PBE predicts that a silicon-on-arsenic substitution (SiAs) (site 5 of 6) in Ga2AlAs3 (Pm, no. 6) (on 1 of 12 sublattice sites) has a lattice constant a of 7.027 Å, a lattice constant b of 4.061 Å, a lattice constant c of 10.01 Å, a mean distance from the doped site to its 4 nearest neighbours of 2.436 Å and a change in volume per atom of -0.222 %.
PET-OMat-S (machine-learned potential) predicts that neutral interstitial indium (In_i) in ZB indium monophosphide (P-rich limit, 32-atom supercell) has a formation energy of 3.32 eV.
r2SCAN gives Al substituting for Ni in CoNiGeSi3 (R3m) (1 in 4) (remark: doubtful: it includes the strain energy of another functional's geometry) a substitution energy of 3.01 eV.
PET-MAD-S 1.6 (machine-learned potential) gives CdSb4 (P21/c, no. 14) a lowest optical phonon at the zone centre (negative if imaginary) of 25.17 cm⁻¹.
PBEsol gives Pt3Pd2 (C2/m, no. 12) a lattice constant a of 8.674 Å, a lattice constant b of 3.897 Å and a lattice constant c of 6.148 Å.
PBEsol gives Hg5SeTe4 (010) (Cm, no. 8) (6.8 Å thick film) an electron affinity of 4.25 eV.
MS2 predicts that the (010) surface of InSe (Pnnm) (16.6 Å film) has a work function of 4.22 eV. In the lab, InSe (R3m) shows a work function of 4.5 eV ((001) face, XPS secondary-electron cutoff).
LDA predicts that As substituting for Si in diamond cubic Si (Fd-3m) (1 in 32) has a computed widest gap near the Fermi level of 0.349 eV and a computed gap between filled and empty levels of 0.000 eV. In experiments on undoped Si (diamond structure, Fd-3m), the band gap is 1.1 eV (0 K).
PBE predicts that wurtzite GaAs (P63mc) has a lattice constant a of 4.066 Å, a lattice constant c of 6.699 Å, a density of 5.008 g/cm³, a mean distance to the nearest neighbour of 2.494 Å and a shortest distance between two atoms of 2.494 Å. As measured, it has a = 3.989, c = 6.564 Å (powder). As measured, GaAs (zincblende, F-43m) has a density of 5.32 g/cm³ (300 K).
optB86b-vdW gives a bismuth-on-silicon substitution (BiSi) (site 1 of 3) in SnGe2Si3N8 (Pm, no. 6) (on 1 of 6 sublattice sites) (remark: doubtful) a net spin moment of the cell of 0.499 μB and a largest spin moment on one atom of 0.088 μB.
PBEsol gives a tellurium-on-chlorine substitution (TeCl) in scandium trichloride (ScCl3) (R-3, no. 148) (+1.5% (0001) epitaxial strain, dopant fraction 1/24) a computed widest gap near the Fermi level of 1.476 eV and a computed gap between filled and empty levels of 0.665 eV.
SevenNet-l3i5+D3(BJ) (machine-learned potential) predicts that Rb2TaNbO6 (I4mm, no. 107) has a shear modulus (Hill average) of 30.15 GPa, a Young's modulus (Hill average) of 77.64 GPa, a highest zone-centre vibration of the computed cell of 900.6 cm⁻¹, an energy of mixing from RbNbO3 and RbTaO3 in the P4mm structure of -0.426 meV/atom, a Poisson's ratio (Hill average) of 0.288 and a longitudinal speed of sound in a polycrystal of 4.334 km/s.